α-quartz germania (P3_121, No. 152), under uniaxial strain of -0.8% in the [1-100] direction | DFT-PBEsol | total (electronic + ionic) dielectric constant 6 [measured: unstrained GeO2 (P42/mnm): static permittivity = 14.5 (single crystal, in the basal plane, infrared reflectance)]
Pb4Sn2S2Te3Se (C2) | DFT-PBEsol (remark: doubtful: it relaxed to a cell whose proportions differ from the given one's by over 8%) | E_f -0.4 eV/atom
Ca2La2O2S3 (C2/m, No. 12) | DFT-HSE06 | calculated Eg (direct) 3.365 eV
Co4Si (I4/m, No. 87), under uniaxial strain of -0.5% in the [001] direction | DFT-r2SCAN | strain averaged over the two transverse directions 0.174 %
Cs2SiS3 (C2/m, No. 12), under uniaxial strain of -2.25% in the [010] direction | DFT-r2SCAN | E_strain 1.878 meV/atom | uniaxial stress σ (positive in tension) -0.820 GPa
TiAs2O6ClF (P3, No. 143) | r2SCAN+rVV10 (remark: doubtful) | conduction-band effective mass 2.25 m0
AlGaSnI6 (R3, No. 146), under uniaxial strain of +0.5% in the [1-100] direction | rVV10 | mean atomic volume 41 Å³ per atom
SrCaAu2As2 (Imm2) | SevenNet-l3i5 (machine-learned potential) | GH 19.73 GPa | polycrystalline Young's modulus (Hill) 52.69 GPa | highest phonon frequency at q = 0 for the cell used in the calculation 188.4 cm⁻¹ | ν (Hill average) 0.336 | longitudinal acoustic velocity (polycrystalline average) 3.233 km/s | vt (polycrystal) 1.608 km/s
Li2SnSTe2 (P3m1, No. 156) | DFT-HSE06 | mean atomic volume 24 Å³ per atom
Ag3Al (Cmmm), on the lattice of Zn3Al | DFT-r2SCAN | density of states N(E) averaged over approximately EF ± 0.2 eV 0.241 states/eV per atom | intraband plasma frequency ωp (isotropic average) 8.121 eV | directionally averaged resistivity–mean free path product 9.505 10⁻¹⁶ Ω m²
ordered Na0.5Li1.5O (P-4m2, No. 115) | DFT-HSE06 | calculated Eg (direct) 5.543 eV
ordered ZnS0.75Te0.25 (R3m, No. 160) | HISS+SOC | calculated band gap Eg 1.2 eV
Sr2NaLaIr (P4/mmm, No. 123) | DFT-r2SCAN | density of states N(E) averaged over approximately EF ± 0.2 eV 0.591 states/eV per atom | intraband plasma frequency ωp (isotropic average) 2.917 eV | unscreened plasma energy in the basal plane 2.924 eV | ħω_p,c 2.903 eV | directionally averaged resistivity–mean free path product 29.06 10⁻¹⁶ Ω m² | product of resistivity and electron mean free path in the ab plane 28.55 10⁻¹⁶ Ω m²
Ca2Co3Pt (R-3m, No. 166) | WC | mean atomic volume 16 Å³ per atom
aluminum monoxycarbide (Al2CO) (I-42d, No. 122) | DFT-PBEsol | E_f -1.3 eV/atom
Cu2TiS3 (C2/m) | DFT-r2SCAN | mean atomic volume 17 Å³ per atom
Ca3Mn2O5 (Immm) | PET-OMat-S (machine-learned potential) (remark: without LO-TO splitting) | highest Γ-point phonon frequency 637 cm⁻¹
Fe7Al2 (P-3m1, No. 164) | DFT-PBEsol | bulk modulus B0 169 GPa
Cs2AgTaSe4 (Fddd, No. 70) | PET-MAD-S 1.6 (machine-learned potential) | mean atomic volume 36 Å³ per atom
In2AlGaSe4 (C2, No. 5) | DFT-PBEsol (remark: without LO-TO splitting) | highest Γ-point phonon frequency 365 cm⁻¹
ordered SrSe0.8Te0.2 (Immm, No. 71) | DD-r2SCANH | calculated Eg (direct) 3.674 eV
ordered Zr0.5Ti1.5N (Amm2, No. 38) | optB86b-vdW | mean atomic volume 13 Å³ per atom
ScInAl2N4 (P-4m2, No. 115), +2.4% biaxial strain parallel to (001) | DFT-PBEsol | calculated Eg (direct) 2.083 eV
Ra2LaSbO6 (R-3, No. 148), under uniaxial strain of -0.75% in the [11-20] direction | DFT-HSE06 | calculated band gap Eg 5.6 eV
GaAl2BSb4 (R3m) | DFT-PBEsol | lowest Γ-point phonon frequency excluding acoustic modes (imaginary reported as negative) 38.81 cm⁻¹
Al2NP (R3m) | SCAN0 | calculated Eg (direct) 1.251 eV
CaRu2S5O (Cm) | DFT-r2SCAN (remark: doubtful: the cell and its end members may not have kept one structure) | ΔE_mix vs. P-31m CaRu2O6 and P-31m CaRu2S6 31.1 meV/atom
TiAgAl (P63/mmc), on the lattice of TiPdAl | DFT-r2SCAN | density of states N(E) averaged over approximately EF ± 0.2 eV 0.760 states/eV per atom
NiAs-type barium monoxide (P6_3/mmc, No. 194) | SG4 | total (electronic + ionic) dielectric constant 28 [measured: BaO (cubic): static permittivity = 34 (at 1 MHz)]
SrAg5In (I-4m2, No. 119) | HSE12s | density of states N(E) averaged over approximately EF ± 0.2 eV 0.300 states/eV per atom
Sr2CuO3 (Immm), -1% uniaxial strain along [001] | DFT-HSE06 | mean atomic volume 14 Å³ per atom [measured: unstrained Sr2CuO3 (Immm): volume = 14.54 Å³/atom (diffraction)]
NiFBr (P2_1/m, No. 11) | rVV10 | highest phonon frequency at q = 0 for the cell used in the calculation 352.3 cm⁻¹ | highest spin magnetic moment among all atomic sites 1.531 μB